Simulation summary

hybrid DFT (HSE06) run on 2H-CuScO2 in P63/mmc finished: computed electronic band gap = 3.75 eV; vs expt.: CuScO2 (phase not stated): optical gap 3.3 eV
GW (G0W0@PBE) run on CdZn2SSe2 in P3m1 finished: computed electronic band gap = 1.95 eV
DFT (PBE) run on LaAlTa2S8 in Cm, -2% biaxial strain in the (001) plane finished: computed electronic band gap = 0.91 eV
PBE+D3(BJ) run on In2SeS in Cm, Cm configuration, 50% heteroatomic pairs finished: computed electronic band gap = 0.53 eV
WC run on AlB2-type HfB2 in P6/mmm, -3% uniaxial strain along [0001] finished: computed electronic band gap = 0.00 eV; vs expt.: unstrained HfB2 (P6/mmm): band gap 0 eV (a metal, no gap)
HSE06@PBE run on cubic PbZrO3 in Pm-3m, at 4 GPa finished: computed electronic band gap = 3.49 eV
SCAN run on SnGeO2 in P21/m finished: computed electronic band gap = 1.38 eV
hybrid DFT (HSE06) run on CuNbO3 in R-3c, -1% biaxial strain in the (0001) plane finished: computed electronic band gap = 1.36 eV; vs expt.: unstrained CuNbO3 (monoclinic, C2/m): band gap 2.0 eV
GW (G0W0@PBE) run on Cd2GeSiO6 in R3 finished: computed electronic band gap = 3.68 eV
DFT (PBE) run on titanium telluride Ti3Te4 in C2/m finished: computed electronic band gap = 0.00 eV
DFT (r2SCAN) run on NiCo2SiGe in P-6m2, +3% (0001) biaxial strain finished: computed electronic band gap = 0.00 eV
PBE0@PBE run on MgO in Fm-3m, at 1.5 GPa finished: computed electronic band gap = 7.41 eV; vs expt.: MgO (rock salt, Fm-3m) at ambient pressure: band gap 7.83 eV
GW (G0W0@PBE) run on rock salt AgCl in Fm-3m, pressure: 4 GPa finished: computed electronic band gap = 2.13 eV; vs expt.: AgCl (rock-salt, Fm-3m) at ambient pressure: band gap 3.2 eV (300 K, indirect)
DFT (r2SCAN) run on columbite-type SnO2 finished: computed electronic band gap = 2.07 eV; vs expt.: SnO2 (Pbcn): band gap 3.74 eV (film, optical transmission)
hybrid DFT (HSE06) run on Pb2BiPO6 in P4/mmm finished: computed electronic band gap = 0.00 eV
HSE06@PBE run on CdMgZn2Te4 in Pmm2, +3% uniaxial strain along [010] finished: computed electronic band gap = 1.75 eV